Computed values

compound; symmetry; case; functional; remark; result; observed
Hf4VRu; P4/mmm, #123; -; HSE12s; not the ground state; "DOS within ~0.2 eV of E_F 0.617 states/eV per atom; near-E_F spin polarization -13.10 %; maximum local spin moment 2.635 μB"; -
Cs2AuAlH6; Cm, #8; -; rev-vdW-DF2; doubtful: it includes the strain energy of another functional's geometry; formation energy -0.25 eV per atom; -
MgScIrRh; F-43m, #216; -; SevenNet-l3i5 (machine-learned potential); -; formation energy -0.78 eV per atom; -
SnGe5Pb2; Cmm2, #35; -; PBEsol; -; volume per atom 28.5 Å³/atom; -
MgGeAs2O8; C2/m; -; DD-RSH-CAM; -; calculated E_gap 6.07 eV; -
Cu4Ni2Sn3Sb3; R32, #155; under biaxial strain of +3% in the (11-20) plane; PBEsol; doubtful; strain-induced change in total energy 13.76 meV atom⁻¹; -
Ti3WO8; Immm, #71; -; PBEsol; -; "DOS within ~0.4 eV of E_F 0.518 states/eV per atom; near-E_F spin polarization 12.95 %; maximum local spin moment 0.200 μB"; -
Pd4Ni; I4/mmm, #139; -; r2SCAN; -; net magnetic moment μ 0.46 μ_B/atom; -
In2Ga3AsP4; R3m; -; r2SCAN; -; "lowest Γ-point phonon frequency excluding acoustic modes (imaginary reported as negative) 40.53 cm^-1; isotropic average of the lattice thermal conductivity tensor at room temperature 22.98 W/(m·K); lattice thermal conductivity κ_⊥ (normal to c) at room temperature 26.32 W/(m·K); isotopically pure lattice thermal conductivity κ_pure at room temperature, averaged over x, y and z 23.41 W/(m·K)"; -
Sc2SiTe; R-3m; -; PBEsol; doubtful: it relaxed to a cell whose proportions differ from the given one's by over 8%; DOS within ~0.4 eV of E_F 0.274 states/eV per atom; -
Ca2ScIO6; R3, #146; -; r2SCAN; -; formation energy -2.39 eV per atom; -
MnAlO3; R-3, #148; -; PBEsol; "not the ground state; without LO-TO splitting"; highest Γ-point phonon frequency 658 cm^-1; -
4H hexagonal Ag; -; +2.4% [11-20] uniaxial strain, lateral dimensions fixed; EAM (force field); -; "strain-induced change in total energy 4.375 meV atom⁻¹; σ_uniaxial (tensile > 0) 3.262 GPa"; -
YNiGa2; R-3m, #166; in the YNiSi2 lattice; HSE12; -; calculated E_gap 0.00 eV; -
KInP2S6; Imm2; -; SevenNet-l3i5 (machine-learned potential); -; "frequency of the highest optical mode at Γ in the computed cell 599.0 cm^-1; ΔE_mix vs. Immm InPS3 and Immm KPS3 -3.584 meV atom⁻¹"; -
Pb5Se4Te; I4/mmm; -; r2SCAN; -; volume per atom 30.6 Å³/atom; -
Ir4Se3SF4; R3m, #160; -; PET-MAD-S 1.6+D3(BJ) (machine-learned potential); -; formation energy -0.82 eV per atom; -
POCl; P4/nmm; -; rev-vdW-DF2; without LO-TO splitting; highest Γ-point phonon frequency 550 cm^-1; -
Ag2YInI6; R3, #146; -; PET-OMat-S (machine-learned potential); -; "C11 22.17 GPa; C12 20.28 GPa; C13 15.07 GPa; C33 27.24 GPa; C44 2.88 GPa; frequency of the highest optical mode at Γ in the computed cell 143.1 cm^-1"; -
In2Ga2AlSb5; I-4m2, #119; -; rev-vdW-DF2; -; volume per atom 32.7 Å³/atom; -
SrAl2O4; P21; -; GAM; -; calculated E_gap 4.09 eV; band gap 6.5 eV
YPt5Al2; I4/mmm; -; LDA; -; DOS within ~0.2 eV of E_F 0.216 states/eV per atom; -
Li3MgZn6Al2; R3m; -; HSE06; -; volume per atom 16.5 Å³/atom; -
BaZn3Al; I4mm, #107; -; PBEsol; -; "DOS within ~0.2 eV of E_F 0.647 states/eV per atom; Hill-averaged shear modulus G_H 21.34 GPa; E_VRH 56.29 GPa; C11 99.75 GPa; C12 10.66 GPa; C13 45.17 GPa"; -